Computed values

- tetragonal GeO2, shear strain of +1.5% between the [001] and [110] directions: HSE12s (remark: without LO-TO splitting) highest-frequency Γ mode without LO–TO splitting 899 1/cm [observed: unstrained GeO2 (rutile, P42/mnm): highest zone-centre phonon = 870 cm⁻¹ (B2g Raman)]
- RbLi2Sb (Fm-3m): PBEsol (remark: without LO-TO splitting) highest-frequency Γ mode without LO–TO splitting 231 1/cm
- LiGaS2 (P-4m2), on the lattice of LiInS2: PBEsol (remark: without LO-TO splitting) highest-frequency Γ mode without LO–TO splitting 321 1/cm
- Ag2Al (I4/mmm): EAM (force field) (remark: doubtful: it relaxed to a cell whose proportions differ from the given one's by over 8%; without LO-TO splitting) highest-frequency Γ mode without LO–TO splitting 232 1/cm
- MoMnFeAl (P4mm), +3.6% biaxial strain in the (100) plane, other dimensions held: MACE-MPA-0 (machine-learned potential) (remark: without LO-TO splitting) highest-frequency Γ mode without LO–TO splitting 246 1/cm
- tetragonal SnCdNaTlS4 (I-4): r2SCAN (remark: without LO-TO splitting) highest-frequency Γ mode without LO–TO splitting 350 1/cm
- cubic Mo4NbTi (F-43m): PBEsol (remark: without LO-TO splitting) highest-frequency Γ mode without LO–TO splitting 372 1/cm
- rhombohedral Cd2Mg2NaP3 (R-3m): r2SCAN (remark: without LO-TO splitting) highest-frequency Γ mode without LO–TO splitting 378 1/cm
- orthorhombic ordered Ge0.75Si0.25O2 (Immm): PBEsol (remark: without LO-TO splitting) highest-frequency Γ mode without LO–TO splitting 847 1/cm
- tetragonal Sn2Ag (I4/mcm): HSE12 (remark: without LO-TO splitting) highest-frequency Γ mode without LO–TO splitting 147 1/cm
- Sn3Ge2 (Imm2): r2SCAN (remark: without LO-TO splitting) highest-frequency Γ mode without LO–TO splitting 234 1/cm
- delafossite LaCuO2 (R-3m), +1.2% biaxial strain in the (0001) plane: r2SCAN (remark: without LO-TO splitting) highest-frequency Γ mode without LO–TO splitting 650 1/cm [observed: unstrained LaCuO2 (3-layer polytype, R-3m): highest zone-centre phonon = 652 cm⁻¹ (powder, Raman)]